Relaxed structures from a DFT study of Y on In's site in In2O3 (Ia-3); C2-symmetric In site

They can include metastable forms, forms that only their symmetry keeps from distorting, and reference structures, such as a clean host or a free molecule. Many lattices were held, and may come from another functional.

A supercell with the defect (31 In, 48 O and 1 Y atoms, charge +2), relaxed in r2SCAN:
80
Lattice="0 0 -10.1756 0 10.1756 0 10.1756 0 0" pbc="T T T"
In 7.63 7.29 -10.175
O 3.697 1.369 -9.266
O 6.507 3.75 -9.2
O 8.778 8.826 -9.189
O 1.387 6.604 -9.146
O 9.109 1.464 -8.879
O 0.961 3.723 -8.853
O 4.032 8.654 -8.905
O 3.725 4.131 -8.759
O 8.811 6.035 -8.755
O 6.054 6.519 -8.835
O 6.37 0.958 -8.735
O 0.996 9.662 -8.189
In 5.083 2.587 -7.978
In 10.054 7.565 -7.88
Y 3.086 0 -7.631
In 7.928 0 -7.631
In 2.197 5.088 -7.632
In 7.265 5.088 -7.631
In 10.054 2.611 -7.383
In 5.082 7.589 -7.285
O 0.994 0.509 -7.076
O 8.811 4.14 -6.509
O 3.726 6.044 -6.504
O 6.37 9.217 -6.527
O 4.033 1.522 -6.357
O 6.054 3.656 -6.428
O 0.962 6.452 -6.41
O 9.108 8.712 -6.385
O 8.78 1.35 -6.074
O 1.387 3.57 -6.117
O 6.507 6.425 -6.062
O 3.696 8.806 -5.998
In 7.63 2.885 -5.088
In 5.109 5.1 -5.079
In 10.172 5.056 -5.07
In 2.55 7.27 -5.058
In 7.591 7.939 -5.053
In 10.081 10.124 -5.051
In 5.095 0.005 -5.035
In 2.6 2.296 -4.968
O 6.524 1.342 -4.121
O 3.693 3.799 -4.085
O 8.753 6.415 -4.104
O 1.405 8.827 -4.089
O 0.983 1.4 -3.863
O 9.218 3.64 -3.757
O 6.451 4.117 -3.665
O 1.346 6.047 -3.656
O 4.13 6.522 -3.745
O 6.071 8.753 -3.735
O 3.757 1.001 -3.617
O 8.826 9.17 -3.61
In 5.13 2.569 -2.868
In 0.002 7.617 -2.865
In 2.205 0 -2.543
In 7.287 0 -2.544
In 2.899 5.088 -2.544
In 7.985 5.087 -2.544
In 0.002 2.558 -2.224
In 5.13 7.606 -2.219
O 8.826 1.005 -1.477
O 3.757 9.174 -1.47
O 6.072 1.421 -1.352
O 1.346 4.128 -1.431
O 6.451 6.057 -1.423
O 4.13 3.654 -1.342
O 9.218 6.536 -1.331
O 0.983 8.775 -1.225
O 1.405 1.348 -0.997
O 8.753 3.761 -0.984
O 3.693 6.376 -1.003
O 6.524 8.833 -0.966
In 2.599 7.879 -0.119
In 5.095 10.17 -0.052
In 10.08 0.051 -0.037
In 7.591 2.236 -0.035
In 2.55 2.906 -0.029
In 5.109 5.075 -0.008
In 10.172 5.119 -0.018

A supercell with the defect (63 In, 96 O and 1 Y atoms, charge +2), relaxed in r2SCAN:
160
Lattice="-10.1756 -10.1756 0 -10.1756 0 -10.1756 0 -10.1756 -10.1756" pbc="T T T"
O -11.577 -11.529 -19.368
O -14.302 -13.839 -19.006
O -16.612 -16.246 -18.932
O -9.167 -10.688 -18.364
In -13.076 -15.272 -17.807
In -12.437 -10.176 -17.808
In -10.3 -7.578 -17.551
In -15.297 -12.725 -17.473
O -9.166 -9.663 -17.252
O -16.626 -14.318 -16.686
O -13.966 -11.151 -16.693
O -14.293 -16.697 -16.603
O -11.252 -11.629 -16.575
O -16.301 -18.83 -16.539
O -18.964 -16.786 -16.287
O -13.854 -13.924 -16.249
O -11.577 -8.824 -16.247
In -12.71 -17.465 -15.266
In -15.247 -15.246 -15.264
In -17.819 -13.072 -15.256
In -10.183 -5.11 -15.257
In -12.777 -12.403 -15.238
In -10.273 -10.228 -15.241
In -5.053 -10.174 -15.206
In -7.57 -7.886 -15.148
O -13.829 -19.002 -14.278
O -16.659 -16.556 -14.257
O -11.61 -13.927 -14.292
O -8.767 -11.508 -14.338
O -13.839 -8.839 -14.313
O -9.198 -8.77 -14.058
O -11.144 -16.694 -13.924
O -16.233 -13.827 -13.929
O -14.304 -11.588 -13.925
O -11.139 -6.534 -13.93
O -13.91 -16.231 -13.841
O -19.01 -14.312 -13.84
O -8.83 -14.287 -13.832
O -11.541 -11.174 -13.808
O -6.418 -9.184 -13.807
In -10.18 -12.735 -13.061
In -15.226 -17.787 -13.035
In -17.46 -15.264 -12.72
In -12.37 -15.264 -12.72
In -13.065 -10.162 -12.729
In -7.973 -10.199 -12.742
In -2.89 -10.191 -12.71
In -12.377 -5.088 -12.72
In -10.18 -17.793 -12.378
In -15.225 -12.741 -12.405
In -5.087 -12.725 -12.367
In -10.174 -7.632 -12.398
O -11.542 -19.354 -11.632
O -8.83 -16.241 -11.608
O -13.911 -14.297 -11.598
O -16.593 -11.169 -11.633
O -6.434 -11.155 -11.614
O -11.507 -9.197 -11.623
O -8.835 -6.041 -11.6
O -11.145 -13.835 -11.516
O -9.201 -11.599 -11.541
O -4.129 -8.765 -11.515
O -14.27 -8.738 -11.535
O -6.057 -6.527 -11.511
O -11.139 -3.644 -11.51
O -19.372 -11.582 -11.382
O -16.659 -13.972 -11.182
O -13.828 -11.526 -11.162
O -8.753 -8.818 -11.218
O -11.594 -6.422 -11.16
O -11.61 -16.602 -11.148
O -6.517 -13.924 -11.144
O -3.664 -11.513 -11.128
In -17.745 -12.466 -10.292
In -7.619 -17.454 -10.198
In -10.176 -15.255 -10.187
In -12.71 -13.063 -10.173
In -7.64 -12.383 -10.179
In -15.229 -10.179 -10.234
In -10.177 -10.178 -10.192
In -5.119 -10.176 -10.171
In -0.098 -10.124 -10.199
In -12.705 -7.967 -10.183
In -2.601 -7.95 -10.202
In -7.643 -7.281 -10.183
In -10.183 -5.067 -10.183
In -5.072 -5.107 -10.176
In -12.736 -2.887 -10.177
O -16.619 -8.816 -9.264
O -8.752 -13.925 -9.199
O -11.604 -11.516 -9.202
O -6.555 -8.825 -9.205
O -13.829 -6.428 -9.216
O -3.678 -6.429 -9.191
O -8.788 -3.566 -9.153
O -9.212 -16.696 -8.851
O -16.3 -11.699 -8.901
O -1.077 -8.724 -8.865
O -14.293 -13.831 -8.837
O -6.084 -11.602 -8.834
O -8.849 -11.148 -8.762
O -11.138 -8.738 -8.845
O -9.21 -6.449 -8.835
O -6.45 -6.036 -8.754
O -11.542 -4.134 -8.758
O -11.522 -14.3 -8.747
O -13.936 -9.219 -8.742
O -3.791 -9.201 -8.747
In -10.177 -12.731 -7.971
In -15.238 -7.595 -7.989
In -5.122 -7.628 -7.967
In -10.3 -2.599 -7.889
In -7.979 -15.287 -7.642
Y -17.25 -10.176 -7.632
In -12.366 -10.176 -7.632
In -7.315 -10.176 -7.632
In -7.978 -5.066 -7.622
In -2.901 -5.081 -7.633
In -10.177 -7.621 -7.293
In -5.063 -2.582 -7.275
O -13.935 -11.133 -6.523
O -8.849 -9.204 -6.503
O -11.521 -6.053 -6.517
O -1.366 -6.043 -6.507
O -6.436 -4.107 -6.508
O -9.21 -13.903 -6.429
O -11.138 -11.615 -6.419
O -6.084 -8.751 -6.43
O -4.126 -6.513 -6.434
O -9.212 -3.656 -6.414
O -6.554 -11.528 -6.059
O -11.604 -8.837 -6.062
O -8.752 -6.427 -6.066
O -3.653 -3.748 -6.048
O -6.443 -1.361 -6.001
In -12.705 -12.385 -5.081
In -10.177 -10.175 -5.072
In -5.118 -10.176 -5.094
In -7.641 -7.97 -5.085
In -2.56 -7.29 -5.087
In -10.176 -5.098 -5.077
In -5.087 -5.093 -5.08
In -7.619 -2.899 -5.066
O -6.517 -6.429 -4.12
O -1.419 -3.755 -4.105
O -8.752 -11.534 -4.046
O -9.201 -8.753 -3.723
O -3.738 -6.063 -3.661
O -6.052 -3.665 -3.737
O -4.094 -1.438 -3.73
O -11.507 -11.155 -3.641
O -6.434 -9.198 -3.65
In -10.174 -12.721 -2.866
In -5.087 -7.628 -2.898
In -7.973 -10.154 -2.522
In -7.284 -5.089 -2.544
O -6.051 -6.512 -1.351
O -3.738 -4.114 -1.427
O -8.767 -8.844 -0.926
In -5.088 -5.084 -0.009

A supercell with the defect (31 In, 48 O and 1 Y atoms, charge +2), relaxed in HSE06:
80
Lattice="0 0 -10.1514 0 10.1514 0 10.1514 0 0" pbc="T T T"
O 3.686 1.366 -9.243
O 6.486 3.74 -9.178
O 8.757 8.805 -9.166
O 1.378 6.59 -9.124
O 9.082 1.46 -8.858
O 4.014 8.635 -8.884
O 0.956 3.716 -8.832
O 6.036 6.502 -8.814
O 6.352 0.956 -8.716
O 3.711 4.119 -8.741
O 8.784 6.023 -8.735
O 0.993 9.653 -8.162
In 5.066 2.579 -7.962
In 10.025 7.544 -7.864
In 2.186 5.074 -7.614
In 7.241 5.074 -7.614
In 7.907 10.15 -7.614
Y 3.077 10.15 -7.614
In 10.025 2.605 -7.365
In 5.066 7.569 -7.266
O 0.993 0.495 -7.069
O 8.784 4.126 -6.494
O 3.711 6.03 -6.488
O 6.352 9.192 -6.512
O 6.036 3.647 -6.414
O 0.956 6.433 -6.397
O 9.082 8.689 -6.371
O 4.015 1.514 -6.344
O 8.758 1.344 -6.063
O 1.378 3.558 -6.104
O 6.486 6.409 -6.049
O 3.685 8.783 -5.986
In 7.608 2.876 -5.078
In 10.142 5.044 -5.059
In 5.093 5.087 -5.068
In 5.08 0.002 -5.024
In 2.594 2.293 -4.957
In 2.54 7.25 -5.047
In 7.57 7.919 -5.043
In 10.052 10.096 -5.038
O 6.504 1.337 -4.111
O 3.682 3.789 -4.072
O 8.728 6.398 -4.092
O 1.396 8.803 -4.075
O 0.983 1.394 -3.86
O 9.192 3.63 -3.749
O 6.432 4.103 -3.658
O 1.339 6.033 -3.65
O 4.115 6.504 -3.737
O 6.058 8.731 -3.727
O 3.746 0.999 -3.611
O 8.801 9.146 -3.604
In 5.115 2.561 -2.862
In 10.149 7.597 -2.858
In 2.888 5.074 -2.539
In 7.962 5.074 -2.539
In 7.266 10.15 -2.539
In 2.198 10.15 -2.539
In 10.149 2.551 -2.22
In 5.115 7.588 -2.215
O 8.802 1.003 -1.474
O 3.746 9.15 -1.467
O 1.34 4.115 -1.427
O 6.433 6.045 -1.419
O 6.058 1.417 -1.35
O 4.115 3.645 -1.34
O 9.192 6.519 -1.328
O 0.983 8.754 -1.217
O 1.397 1.345 -1.001
O 8.728 3.75 -0.986
O 3.682 6.36 -1.006
O 6.504 8.811 -0.966
In 2.593 7.856 -0.121
In 5.08 10.147 -0.053
In 10.051 0.052 -0.039
In 7.57 2.23 -0.034
In 2.54 2.899 -0.03
In 5.093 5.061 -0.01
In 10.142 5.105 -0.019
In 7.608 7.272 0

A supercell with the defect (31 In, 48 O and 1 Y atoms, charge +2), relaxed in PBEsol:
80
Lattice="0 0 -10.1698 0 10.1698 0 10.1698 0 0" pbc="T T T"
O 3.689 1.364 -9.255
O 6.499 3.746 -9.194
O 8.772 8.819 -9.185
O 1.382 6.596 -9.141
O 9.098 1.458 -8.872
O 4.023 8.651 -8.9
O 0.96 3.719 -8.848
O 3.72 4.126 -8.757
O 8.803 6.033 -8.752
O 6.048 6.513 -8.831
O 6.363 0.958 -8.733
O 0.992 9.662 -8.181
In 5.075 2.582 -7.975
In 10.046 7.561 -7.88
Y 3.076 -0.001 -7.628
In 2.191 5.084 -7.628
In 7.256 5.084 -7.628
In 7.922 10.168 -7.628
In 10.047 2.606 -7.377
In 5.075 7.585 -7.281
O 0.991 0.504 -7.077
O 8.803 4.134 -6.505
O 3.72 6.042 -6.5
O 6.363 9.209 -6.522
O 4.025 1.517 -6.356
O 6.048 3.655 -6.425
O 0.961 6.447 -6.408
O 9.098 8.71 -6.385
O 8.774 1.348 -6.071
O 1.383 3.57 -6.115
O 6.499 6.421 -6.062
O 3.688 8.803 -6.002
In 7.622 2.883 -5.087
In 5.103 5.098 -5.078
In 10.164 5.052 -5.069
In 2.546 7.264 -5.058
In 7.582 7.936 -5.052
In 10.074 10.118 -5.05
In 5.086 0.005 -5.037
In 2.596 2.293 -4.967
O 6.515 1.341 -4.118
O 3.691 3.795 -4.081
O 8.747 6.411 -4.103
O 1.399 8.821 -4.088
O 0.981 1.398 -3.858
O 9.207 3.639 -3.755
O 6.444 4.113 -3.665
O 1.342 6.044 -3.658
O 4.122 6.515 -3.744
O 6.063 8.749 -3.734
O 3.751 0.999 -3.619
O 8.816 9.163 -3.612
In 5.124 2.566 -2.869
In 10.168 7.611 -2.867
In 2.895 5.083 -2.544
In 7.979 5.083 -2.544
In 2.198 10.168 -2.543
In 7.277 10.168 -2.543
In 10.168 2.555 -2.221
In 5.123 7.601 -2.217
O 8.817 1.004 -1.474
O 3.751 9.168 -1.468
O 6.064 1.416 -1.352
O 1.342 4.123 -1.429
O 6.445 6.053 -1.421
O 4.122 3.652 -1.343
O 9.207 6.53 -1.332
O 0.98 8.769 -1.228
O 1.4 1.345 -0.998
O 8.747 3.756 -0.985
O 3.692 6.372 -1.006
O 6.514 8.826 -0.967
In 2.596 7.874 -0.119
In 10.074 0.049 -0.036
In 7.583 2.231 -0.035
In 2.546 2.903 -0.029
In 5.103 5.07 -0.009
In 10.164 5.115 -0.018
In 7.622 7.283 0
In 5.086 10.162 -0.049
